Calculated properties

Within r2SCAN+rVV10, a (111)-oriented surface of SbTe$_2$F$_6$ [P-1] is found to have an E$_{surf}$ of 0.20 J m-2. A (001)-oriented surface of Pt$_4$Cu$_3$Sb [I4/mmm] was studied in r2SCAN, where its E$_{surf}$ equals 1.11 J m-2. Ni$_{\mathrm{i}}$ in LaBiO$_3$ [R3c] was studied in r2SCAN, against HSE06's band edges, where its donor CTL below the CB minimum equals 2.10 eV, its acceptor level position above E$_v$ equals 2.97 eV and its depth ΔE of the deepest defect level from the closer of E$_c$ and E$_v$ equals 2.10 eV. LuBi$_7$Zn$_{16}$V$_8$O$_{48}$ [P1] was studied in HSEsol, where its calculated SOC-corrected band gap equals 4.08 eV, its mass per unit volume equals 6.36 g/cm3 and its energy relative to the most stable decomposition products equals 22 meV/atom. Within r2SCAN+rVV10, In$_2$GeSe$_2$ [P-3m1] is found to have a net magnetic moment μ of 0.00 μB per atom. Within r2SCAN, Mg4PdGa [I422] is found to have an average volume per atom of 19.2 Å³/atom. NaBa$_4$Al$_2$B$_8$O$_{18}$Br$_3$ [P4$_2$nm] was studied in an estimate of Ce³⁺'s light (PBEsol ΔSCF and a learned potential's force constants), where its estimated Ce³⁺ Stokes shift equals 0.21 eV and its estimated FWHM of each of the two Ce³⁺ emission bands at 300 K equals 183 meV. hexagonal InGaO$_3$ [P6$_3$/mmc] was studied in r2SCAN (on a learned potential's structures, which DFT didn't relax again where its forces were small, with any size correction from that potential's own relaxations), where its diffusion barrier of interstitial copper along the most favourable path equals 0.205 eV. Within r2SCAN, interstitial N in Mg2Cd3In6 [P-1] is found to have an E$_b$ of one added N atom of 0.13 eV, a change in cell volume induced by one extra nitrogen atom of 5.9 Å³ and a ΔM$_{tot}$ of the cell on adding one N atom of 0.00 Bohr magnetons. Within r2SCAN, Ta$_2$Fe$_3$Ge [P6$_3$/mmc] is found to have a mass per unit volume of 12.26 g/cm3, an energy relative to the most stable decomposition products of -43 meV/atom, a crystal binding energy relative to isolated atoms of 5.85 eV per atom and an electronic DOS g(E$_F$) of 0.90 per eV per atom. Zr$_4$C$_2$O [C2/m] was studied in r2SCAN, where its ΔH$_f$ equals -1.50 eV per atom. YbMg$_2$Bi$_2$ [P-3m1] was studied in HSE06, where its calculated energy band gap equals 0.81 eV. When it is measured, the band gap is 0.2 eV (powder, thermal gap from Arrhenius fit of intrinsic resistivity).